According to an optimally tuned hybrid with spin-orbit coupling, α-GaGeTe has a calculated VBM–CBM gap of 0.82 eV.
According to DFT (r2SCAN), Sr4Ta6O19 (I23) has a calculated VBM–CBM gap of 2.92 eV.
At the hybrid DFT (HSE06) level, Na₂Ge₂O₅ (Pbca, No. 61) shows a calculated VBM–CBM gap of 4.57 eV.
At the hybrid DFT (HSE06) level, (COS)(CO2)5 (Pc) shows a calculated smallest direct gap of 6.16 eV.
According to r2SCAN+rVV10, with faces that a learned potential relaxed and DFT didn't, pyrite-type ZnSe₂ has a formation energy of a 5 nm nanoparticle from MLIP-relaxed slabs (no DFT relaxation) of -0.372 eV atom⁻¹.
At the r2SCAN+rVV10 level, GdIn7TeSe19 (P21) shows a bulk modulus K of 15 GPa.
According to r2SCAN+rVV10, Li8Zn2As2Se3 (R-3m) has a bulk modulus K of 44 GPa.
According to the study of a defect (r2SCAN+rVV10, along one configuration coordinate), P on the S site in Zn₃BeS₄ (I-42m, No. 121) has a width of the acceptor-related luminescence band at room temperature of 0.35 eV and a total Huang-Rhys (HR) factor of the defect centre of 9.1.
At the r2SCANh level, Ag₃Mg₂AsO₆ (C2/m, No. 12) shows a formation energy per atom of -1.55 eV atom⁻¹.
At the DFT (r2SCAN) level, YPbSnGe (Cmcm, No. 63) shows a total magnetic moment per atom of 0.00 μ_B/atom.
According to DFT (r2SCAN), LuNpO4 (R-3m) has a D_calc of 10.66 g cm⁻³ and an energy of cohesion of 6.94 eV atom⁻¹.
According to r2SCAN+rVV10, Na₂ScHf₂As₃S₂ (I4/mmm, No. 139) has a V/N of 20.5 A^3/atom.
According to DFT (r2SCAN), Na₅Y₄Si₄O₁₇ (I-4, No. 82) has a bulk modulus K of 115 GPa.
At the DFT (r2SCAN) level, a (11-1) slab of Sc₇VO₁₂ (C2/c, No. 15) shows an IP of 3.87 eV.
According to r2SCAN+rVV10, TlPSeS₂ (Immm, No. 71) has a bulk modulus K of 22 GPa.
According to r2SCAN+rVV10, Zn11PdTe8Se4 (P1) has a total magnetic moment per atom of 0.00 μ_B/atom.
At the hybrid DFT (HSE06) level, BeSi₂C₂ (P3m1, No. 156) shows a calculated smallest direct gap of 2.45 eV.
According to r2SCAN+rVV10, Sc4Ta2N7 (I4/mmm) has a bulk modulus K of 243 GPa.
According to HSE06 with spin-orbit coupling where it matters, averaged at 300 K, over all directions, chalcopyrite AgAlS₂ has a HSE06 mean hole effective mass mh* of 1.91 m₀.
According to r2SCANh, SrIn₂O₄ (Pnma, No. 62) has a calculated smallest direct gap of 3.50 eV, a calculated band gap including spin-orbit coupling of 3.44 eV and a D_calc of 6.87 g cm⁻³. Experimentally, it has a band gap of 3.67 eV (orthorhombic, powder, diffuse reflectance) and a band gap of 3.6 eV (tunnel structure).
According to DFT (r2SCAN), La₆Cu₇Sb₈ (R3, No. 146) has a total magnetic moment per atom of 0.00 μ_B/atom.
According to DFT (r2SCAN), Sc₇O₆N₂ (P-1, No. 2) has a bulk modulus K of 177 GPa.
At the DFT (r2SCAN) level, BaPbBi₄PdTiSi₁₂O₃₆ (P312, No. 149) shows a D_calc of 4.97 g cm⁻³ and an energy of cohesion of 5.80 eV atom⁻¹.
According to r2SCANh, K₆Cu₃MnTa₂Se₄S₈ (Fddd, No. 70) has a calculated smallest direct gap of 1.25 eV, a calculated band gap including spin-orbit coupling of 1.20 eV, a D_calc of 3.64 g cm⁻³ and an energy relative to competing phases of 46 meV/atom.